Computed values

Pt3Cs2Se4 [Fmmm] by DFT-HSE06 -> computed smallest valence-to-conduction band separation at the same k-point 2.31 eV, computed band gap with SOC 2.14 eV
NbAl3Sr3Si2O14 [P321] by DFT-HSE06 -> computed smallest valence-to-conduction band separation at the same k-point 5.76 eV, computed band gap with SOC 5.72 eV, volumetric mass density 4.05 g/cm^3, energy relative to competing phases -4 meV atom⁻¹
Hf2CuNaSe5 [Cmcm] by r2SCAN+rVV10 -> computed smallest valence-to-conduction band separation at the same k-point 0.77 eV
Pr2NBr2Cl [Ibam] by DFT-HSE06 (remark: 4f levels left out) -> computed smallest valence-to-conduction band separation at the same k-point 4.08 eV
VTaO5 [Pnma] by DFT-HSE06 -> computed smallest valence-to-conduction band separation at the same k-point 3.57 eV, computed band gap with SOC 3.54 eV
GaBP2 [I-42d] by DFT-r2SCAN -> computed smallest valence-to-conduction band separation at the same k-point 1.31 eV
chalcopyrite MgSiAs2 by DFT-HSE06 -> computed smallest valence-to-conduction band separation at the same k-point 1.76 eV; vs experimental value: band gap 1.83 eV
V2Cd2O7 [C2/m] by DFT-HSE06 -> computed smallest valence-to-conduction band separation at the same k-point 4.35 eV, volumetric mass density 4.67 g/cm^3, energy relative to competing phases -43 meV atom⁻¹
Ra4TiAs4 [P-43n] by DFT-HSE06 -> computed smallest valence-to-conduction band separation at the same k-point 1.62 eV
Ti2SrBa2O7 [I4/mmm] by DFT-HSE06 -> computed smallest valence-to-conduction band separation at the same k-point 3.61 eV
cubic W2ZrO8 [P213] by DFT-HSE06 -> computed smallest valence-to-conduction band separation at the same k-point 5.28 eV; vs experimental value: optical gap 4.0 eV (at an unstated temperature)
La2NiO4 [Cmce] by DFT-r2SCAN -> computed smallest valence-to-conduction band separation at the same k-point 2.07 eV, computed band gap with SOC 1.75 eV; vs experimental value: optical gap 4.0 eV (for charge-transfer excitations, at an unstated temperature)
AlZnCsF6 [Pnma] by DFT-HSE06 -> computed smallest valence-to-conduction band separation at the same k-point 7.62 eV
Bi4TeS5 [C2/m] by DFT-HSE06 -> computed smallest valence-to-conduction band separation at the same k-point 1.03 eV
ZnCa5O6 [P4/mmm] by DFT-r2SCAN -> computed smallest valence-to-conduction band separation at the same k-point 3.53 eV
Re4InC14O14I3 [P-1] by DFT-HSE06 -> computed smallest valence-to-conduction band separation at the same k-point 2.83 eV, computed band gap with SOC 2.67 eV